Calculated properties

Chevrel-type CdMo₆Se₈, (10-11) facet / r²SCAN / adsorption energy of the undissociated CO₂ molecule with the r²SCAN meta-GGA: -0.36 eV
CsEr₆CI₁₂ (R-3, #148) / r²SCAN / cell volume per atom: 37.0 Å3/atom [measured: volume 36.84 Å³/atom (diffraction)]
TbNi₄Si (Cmmm, #65), (110) facet / RPBE / RPBE-calculated hydrogen adsorption energy ΔE_H*: -0.80 eV / RPBE-calculated sulfur adsorption energy ΔE_S*: -2.89 eV / DFT-RPBE ΔΔE_ads(H − S): 2.09 eV
La₂Au₃Ge (Fmmm, #69), (111) facet / r²SCAN / surface energy per unit area: 0.86 J/m2
Te₂Se (P6₃mc, #186) / r2SCAN+D4 / interlayer sliding barrier: 1.53 meV Å⁻² / energy barrier for interlayer sliding at the more resistant gap if two exist: 1.53 meV Å⁻²
CoTi₂O₅ (Cmcm, #63), (001) facet / r2SCAN+U+rVV10 / surface energy per unit area: 1.16 J/m2
GeS₂ (P4₂/nmc, #137) / r2SCAN+rVV10 / E_f(V_S) at the surface: 1.76 eV
Lu₂Mo₄O₁₅ (P2₁/c, #14) / HSE / calculated minimum direct energy gap: 5.01 eV / calculated fundamental gap including spin–orbit effects: 4.92 eV / mass density: 4.88 g/cc / signed distance to the hull of all other phases (positive above): 21 meV per atom